BaTiNb2O8 (P-3m1); r2SCAN+rVV10; mean atomic volume 16.7 Å³ per atom
MnFeNi4 (Pmmm); MACE-MPA-0 (machine-learned potential); mean atomic volume 11.5 Å³ per atom
SrTa2S4O2 (C2); rMS-RPBEl; mean atomic volume 21.7 Å³ per atom
CdAlSbSe (R3m); r2SCAN+D3(BJ); mean atomic volume 28.5 Å³ per atom
Si3CSn2 (Imm2), -0.75% equibiaxial strain in (100); HSE06; mean atomic volume 20.3 Å³ per atom
bismuth oxyselenide (I4/mmm), ε_[100] = -0.5%, uniaxial; GAM; mean atomic volume 20.1 Å³ per atom; vs experiment: unstrained Bi2O2Se (I4/mmm): volume 18.49 Å³/atom (diffraction)
Zr2W2C3 (R-3m); PBEsol; mean atomic volume 12.4 Å³ per atom
LaSbAs (P-6m2); PBEsol; mean atomic volume 26.6 Å³ per atom